Experimentally, Be4B (P4/nmm) has a = 3.38, c = 7.06 Å (295 K). Be4B (P4/nmm) was studied in vdW-DF3-opt2, where its lattice constant a equals 3.335 Å and its lattice constant c equals 6.988 Å.